Sr2(CN2)Cl2 (C2/m): theory against experiment

### Volume
| source | value | notes |
|---|---|---|
| N12 | 20.78 Å³/atom | calculated |
| MACE-MPA-0 (machine-learned potential) | 21.62 Å³/atom | calculated |
| PET-OMAD-S (machine-learned potential) | 20.56 Å³/atom | calculated |
| r²SCAN+rVV10 | 20.83 Å³/atom | calculated |
| r2SCAN | 21.2 Å³/atom | calculated |
| revPBE | 22.7 Å³/atom | calculated |
| PBE | 21.7 Å³/atom | calculated |
| revPBE+D3(BJ) | 21.4 Å³/atom | calculated |
| PBEsol | 20.66 Å³/atom | calculated |
| PET-OMat-S (machine-learned potential) | 21.73 Å³/atom | calculated |
| lab | 20.98 Å³/atom | diffraction |